Benchmark for C16H8N2 (P-1)

Volume. Calculations give 10 Å³/atom with r2SCAN+rVV10, 10.12 Å³/atom with rVV10, 10.53 Å³/atom with HSE06+D3, 10.03 Å³/atom with PET-OMat-S+D3(BJ) (machine-learned potential), 10.16 Å³/atom with HSE06+D3(BJ), 10.21 Å³/atom with r2SCAN+D4, 10.1 Å³/atom with r2SCAN+D3(BJ) and 10.39 Å³/atom with PET-MAD-S 1.6+D3(BJ) (machine-learned potential). In the lab it is 10.38 Å³/atom (103 K, diffraction).